## MgZnO2 in P-6m2, +2% (0001) biaxial strain, out-of-plane dimension fixed
rigid-ion Morse (force field) results
strain energy E_s: 8.683 meV atom⁻¹
mean in-plane stress σ_∥ (positive = tensile): 5.907 GPa

## Li4ZnCd3As4 in P-43m
PET-OMAD-S (machine-learned potential) results
average volume per atom: 19.4 Å³/atom

## YGa2 in P6/mmm, pressure: 1 GPa
PET-OMat-S (machine-learned potential) results
average volume per atom: 20.8 Å³/atom
measured: YGa2 (P6/mmm) at ambient pressure: volume 21.10 Å³/atom (diffraction)

## TiTaN in P3m1
r2SCAN results
DOS within ~0.2 eV of E_F: 0.255 states/eV per atom
mean Fermi speed: 4.165 10⁵ m/s

## Al3P2As in P3m1
PBE results
conduction-band effective mass: 0.33 m0

## ThCr2Si2-type ScCo2Si2
PET-OMAD-S (machine-learned potential) results
remark: without LO-TO splitting
highest Γ-point phonon frequency: 493 cm⁻¹

## GaInN2 in R-3m
PBEsol results
remark: without LO-TO splitting
highest Γ-point phonon frequency: 562 cm⁻¹

## YHg in Pm-3m
revPBE results
DOS within ~0.2 eV of E_F: 1.070 states/eV per atom
mean Fermi speed: 3.488 10⁵ m/s

## B2 PdCu in Pm-3m, +3% biaxial strain in the (110) plane, other dimensions held
LDA results
mean Fermi speed: 3.698 10⁵ m/s

## 211 MAX phase Ti2AlC, -0.75% (0001) biaxial strain
PBEsol results
average volume per atom: 13.5 Å³/atom

## Nb2AsC MAX phase
PBEsol results
crystal density: 8.070 g/cm³
⟨d_NN⟩: 2.323 Å
lattice parameter along the a axis: 3.298 Å
cell length c: 11.92 Å
mean bond length between the As site and its 12 nearest neighbours: 2.978 Å
measured: density 8.025 g/cm³ (theoretical density from lattice parameters), a = 3.31, c = 11.9 Å (MAX phase)

## anatase-type zirconium(IV) oxide
PBEsol results
bulk modulus B_0: 184 GPa
measured: ZrO2 (P21/c): bulk modulus 187 GPa (single crystal, average of single-crystal elastic constants from Brillouin scattering)